First-principles data

1. Ca2TaO4 [I4/mmm]: WC (remark: doubtful: it includes the strain energy of another functional's geometry) formation energy -2.9 eV/atom
2. TiAl2 [I41/amd], at 10 GPa: DFT-PBEsol volume 14 Å³/atom; vs experimental value: TiAl2 (Cmmm) at ambient pressure: volume = 16.09 Å³/atom (diffraction)
3. C<sub>9</sub>H<sub>11</sub>NO<sub>3</sub> [P1, triclinic]: HSEsol computed smallest direct gap 4.666 eV
4. CoMnNbSi₂ [I4̄m2, no. 119]: DFT-PBEsol (remark: not the ground state) shear modulus (Hill average) 77.62 GPa, Young's modulus (Hill average) 207.0 GPa, elastic constant C11 292.0 GPa, elastic constant C12 167.5 GPa, elastic constant C13 169.6 GPa, elastic constant C33 270.8 GPa
5. ordered ZnSn<sub>0.5</sub>Ge<sub>0.5</sub>S<sub>3</sub> [R3, rhombohedral]: r2SCAN+D3(BJ) lattice constant a 6.232 Å, lattice constant c 17.84 Å, density 4.270 g/cm³, mean distance to the nearest neighbour 2.304 Å
6. Bi<sub>2</sub>InS<sub>4</sub>I [C2/m, monoclinic], +3% biaxial strain in the (001) plane, other dimensions held: DFT-r2SCAN mean distance to the nearest neighbour 2.731 Å, shortest distance from I to its first shell of neighbours 3.525 Å, longest distance from I to its first shell of neighbours 4.387 Å
7. CoPdSi<sub>2</sub> [P2<sub>1</sub>, monoclinic]: MACE-MPA-0 (machine-learned potential) (remark: without LO-TO splitting) highest zone-center phonon frequency 363 cm-1
8. Hg2Cd3Se5 [R3m]: DFT-HSE06 computed smallest direct gap 0.580 eV
9. MnFe<sub>2</sub>Sn<sub>3</sub> [Cmmm, orthorhombic]: TM (remark: doubtful) net magnetic moment 0.1 μB/atom
10. AlVO4 [Cmcm]: DD-RSH-CAM computed band gap 6.3 eV
11. CaNb<sub>2</sub>O<sub>6</sub> (calcium metaniobate) [P4/mmm, tetragonal]: DFT-PBEsol (remark: doubtful) hole mass (harmonic mean over directions) 1.448 m_e
12. CmPt<sub>2</sub> [Fd-3m, cubic], at 3 GPa: DFT-r2SCAN density of states within about 0.2 eV of the Fermi level 0.386 states/eV per atom, spin polarisation near the Fermi level 20.04 %, largest spin moment on one atom 6.871 μB
13. cubic strontium stannate [Pm-3m, cubic], +3% biaxial strain in the (111) plane: rigid-ion Morse (force field) energy relative to the unstrained cell 21.49 meV/atom, mean in-plane stress, positive in tension 8.197 GPa
14. β-MoNi<sub>4</sub>: DFT-r2SCAN density of states within about 0.2 eV of the Fermi level 0.978 states/eV per atom
15. MgHg4S4Te [I-4m2]: MS2 computed band gap 0.0 eV
16. Mo2WVSe5Te3 [Pm]: rev-vdW-DF2 volume 22 Å³/atom
17. YSc2InN [P4/mmm], +3% biaxial strain in the (100) plane: MACE-MPA-0 (machine-learned potential) energy relative to the unstrained cell 15.78 meV/atom, mean in-plane stress, positive in tension 4.072 GPa
18. Si<sub>2</sub>Te<sub>3</sub> (silicon telluride) [P-31m, trigonal]: SCAN (remark: doubtful: it includes the strain energy of another functional's geometry) formation energy 0.1 eV/atom; vs experimental value: Si2Te3 (P-31c): formation enthalpy = -18.3 kcal/mol (mass spectrometry of vapour)
19. MgIr<sub>2</sub>Pb<sub>2</sub> [Pmmn, orthorhombic]: MS1 density of states within about 0.2 eV of the Fermi level 0.436 states/eV per atom
20. Ta<sub>2</sub>Nb<sub>2</sub>VC<sub>5</sub> [R3m, rhombohedral], +1.5% biaxial strain in the (0001) plane, other dimensions held: DFT-r2SCAN mean distance to the nearest neighbour 2.213 Å, shortest distance from Nb to its first shell of neighbours 2.219 Å, longest distance from Nb to its first shell of neighbours 2.284 Å
21. KHf<sub>3</sub>O<sub>2</sub> [Immm, orthorhombic]: DFT (LDA) density of states within about 0.4 eV of the Fermi level 0.545 states/eV per atom
22. Ga6TeSe2S3 [P3m1], +0.5% uniaxial strain along [1-100]: rev-vdW-DF2 volume 24 Å³/atom
23. ordered Cd<sub>0.125</sub>Zn<sub>0.875</sub>O [P3m1, trigonal], -2% biaxial strain in the (11-20) plane: DFT-PBEsol energy relative to the unstrained cell 5.265 meV/atom, mean in-plane stress, positive in tension -3.226 GPa
24. L12-ordered CoPt<sub>3</sub>, +2% biaxial strain in the (110) plane, other dimensions held: AM05 density of states within about 0.2 eV of the Fermi level 1.458 states/eV per atom, mean Fermi velocity 3.122 10⁵ m/s, spin polarisation near the Fermi level -42.74 %, largest spin moment on one atom 1.977 μB, energy relative to the unstrained cell 19.95 meV/atom, mean in-plane stress, positive in tension 10.97 GPa; vs experimental value: unstrained CoPt3 (Pm-3m): ordered moment = 1.64 μB (for Co, polarized neutron diffraction)
25. Ti<sub>2</sub>VPtN [P4/mmm, tetragonal], -1% biaxial strain in the (110) plane: PBEsol+DMFT computed band gap 0.0 eV
26. Ba<sub>5</sub>YC<sub>6</sub> [C2/m, monoclinic], on the lattice of Ba5YO6: v2-sregTM density of states within about 0.4 eV of the Fermi level 1.051 states/eV per atom
27. TiCu<sub>5</sub> [F-43m, cubic], +1.5% uniaxial strain along [110], other dimensions held: DFT-r2SCAN density of states within about 0.2 eV of the Fermi level 0.669 states/eV per atom, energy relative to the unstrained cell 2.201 meV/atom, uniaxial stress, positive in tension 3.649 GPa
28. Ga<sub>2</sub>Bi<sub>2</sub>S<sub>5</sub> [P-3m1, trigonal]: DFT-HSE06 (remark: doubtful: it includes the strain energy of another functional's geometry) formation energy -0.3 eV/atom
29. AgAuAl<sub>2</sub>O<sub>4</sub> [C2, monoclinic]: DD-PBE0 computed smallest direct gap 3.933 eV
30. HfVSb [I4/mmm]: DFT-HSE06 bulk modulus 141 GPa
31. RuI<sub>3</sub> (ruthenium(III) iodide) [P-31m, trigonal]: r2SCAN+rVV10 computed band gap 0.0 eV
32. Sn<sub>3</sub>SbO<sub>4</sub>F<sub>3</sub> [R3, rhombohedral]: DFT-r2SCAN computed smallest direct gap 3.274 eV